First-principles data

When IrRu3 (space group No. 44) (-1.6% biaxial strain in the (100) plane) is calculated with DFT-PBEsol, the unit cell dimension a is 2.729 angstrom, the lattice constant b is 8.403 angstrom, the unit-cell parameter c is 4.603 angstrom, the D_calc is 15.59 g/cm3, the mean nearest-neighbor separation is 2.607 angstrom and the distance from ruthenium to the closest atom in its first coordination shell is 2.605 angstrom.

We ran DFT-PBE on NiPtFeMn (space group No. 47) (+2.4% biaxial strain in the (010) plane) and found that its unit cell dimension a is 3.753 angstrom, its lattice constant b is 3.648 angstrom, its unit-cell parameter c is 3.888 angstrom, its D_calc is 11.37 g/cm3, its mean nearest-neighbor separation is 2.617 angstrom and its distance from platinum to the closest atom in its first coordination shell is 2.617 angstrom.

When Ir2Ni2Mn2O9 (space group No. 165) is calculated with PBE+U, the unit cell dimension a is 5.168 angstrom and the unit-cell parameter c is 14.09 angstrom.

When Zn5Mg3O8 (space group No. 44) (+0.75% biaxial strain in the (010) plane) is calculated with DFT-PBE, the unit cell dimension a is 6.638 angstrom, the lattice constant b is 7.852 angstrom, the unit-cell parameter c is 7.961 angstrom, the D_calc is 4.225 g/cm3, the mean nearest-neighbor separation is 1.975 angstrom and the distance from oxygen to the closest atom in its first coordination shell is 1.968 angstrom.

When TiHfSi4 (space group No. 38) (-1.5% biaxial strain in the (001) plane) is calculated with DFT-PBE, the unit cell dimension a is 3.562 angstrom, the lattice constant b is 3.558 angstrom, the unit-cell parameter c is 14.31 angstrom, the D_calc is 6.200 g/cm3, the mean nearest-neighbor separation is 2.508 angstrom and the distance from silicon to the closest atom in its first coordination shell is 2.387 angstrom.

We ran PBE+D3(BJ) on SbVBr8 (space group No. 3) and found that its unit cell dimension a is 6.423 angstrom, its lattice constant b is 7.649 angstrom, its unit-cell parameter c is 6.563 angstrom, its D_calc is 4.411 g/cm3, its mean nearest-neighbor separation is 2.481 angstrom and its β (conventional cell) is 108.6 °.

We ran DFT-PBE on δ′-Ti2N (space group No. 141) and found that its unit cell dimension a is 4.148 angstrom, its unit-cell parameter c is 8.874 angstrom, its D_calc is 4.773 g/cm3, its mean nearest-neighbor separation is 2.052 angstrom, its distance from titanium to the closest atom in its first coordination shell is 2.052 angstrom and its longest Ti bond length in the first coordination shell is 2.081 angstrom. Experimentally, Ti2N (I41/amd) has a = 4.14, c = 8.805 Å (α, tetragonal). Experimentally, Ti2N (P42/mnm) has a density of 4.913 g/cm³ (X-ray density).

When SnCuIn3 (space group No. 8) is calculated with DFT-PBEsol, the unit cell dimension a is 5.984 angstrom, the lattice constant b is 3.302 angstrom, the unit-cell parameter c is 11.79 angstrom, the D_calc is 7.692 g/cm3, the mean nearest-neighbor separation is 2.877 angstrom and the β (conventional cell) is 102.6 °.

When TiZr3O8 (space group No. 121) is calculated with DFT-PBEsol, the unit cell dimension a is 5.025 angstrom, the unit-cell parameter c is 10.38 angstrom, the D_calc is 5.694 g/cm3 and the mean nearest-neighbor separation is 1.980 angstrom.

We ran DFT-PBEsol on ZnMgSi2O6 (space group No. 8) and found that its unit cell dimension a is 12.73 angstrom, its lattice constant b is 2.898 angstrom, its unit-cell parameter c is 5.608 angstrom, its D_calc is 3.941 g/cm3, its mean nearest-neighbor separation is 1.706 angstrom and its β (conventional cell) is 100.0 °.

When anti-ThCr2Si2-type BiLa2O2 is calculated with DFT-PBEsol, the unit cell dimension a is 4.030 angstrom, the unit-cell parameter c is 14.06 angstrom, the D_calc is 7.546 g/cm3 and the mean nearest-neighbor separation is 2.613 angstrom. Experiment gives it a = 4.084 Å (powder).

When VSnSe4 (space group P3m1) is calculated with PBE+D3(BJ), the unit cell dimension a is 3.644 angstrom, the unit-cell parameter c is 11.79 angstrom, the D_calc is 5.943 g/cm3, the mean nearest-neighbor separation is 2.611 angstrom, the distance from selenium to the closest atom in its first coordination shell is 2.540 angstrom and the longest Se bond length in the first coordination shell is 2.684 angstrom.

When WMg (space group No. 65) (-0.75% biaxial strain in the (001) plane) is calculated with DFT-PBEsol, the unit cell dimension a is 3.319 angstrom, the lattice constant b is 4.201 angstrom, the unit-cell parameter c is 4.715 angstrom, the D_calc is 10.51 g/cm3, the mean nearest-neighbor separation is 2.677 angstrom and the distance from magnesium to the closest atom in its first coordination shell is 2.677 angstrom.

When PbLa4Sb2 (space group No. 122) (+1.6% biaxial strain in the (001) plane) is calculated with DFT-PBE, the unit cell dimension a is 9.932 angstrom, the unit-cell parameter c is 9.694 angstrom, the D_calc is 6.991 g/cm3, the mean nearest-neighbor separation is 3.245 angstrom, the distance from lanthanum to the closest atom in its first coordination shell is 3.231 angstrom and the longest La bond length in the first coordination shell is 3.858 angstrom.

We ran DFT-PBE on PtWTi2Si4 (space group No. 6) and found that its unit cell dimension a is 4.847 angstrom, its lattice constant b is 3.655 angstrom, its unit-cell parameter c is 6.901 angstrom, its D_calc is 8.082 g/cm3, its mean nearest-neighbor separation is 2.485 angstrom and its β (conventional cell) is 99.39 °.

We ran DFT-r2SCAN on T-La2CuO4 (space group I4/mmm) (+2% uniaxial strain along [001]) and found that its unit cell dimension a is 3.762 angstrom, its unit-cell parameter c is 13.43 angstrom, its D_calc is 7.083 g/cm3, its mean nearest-neighbor separation is 2.154 angstrom, its distance from lanthanum to the closest atom in its first coordination shell is 2.359 angstrom and its longest La bond length in the first coordination shell is 2.359 angstrom. Experiment gives unstrained La2CuO4 (Cmce) a density of 7.03 g/cm³ (single crystal, annealed in N2). Experiment gives unstrained La2CuO4 (K2NiF4 type, I4/mmm) a = 3.79, c = 13.19 Å (oxygen excess delta, non-superconducting).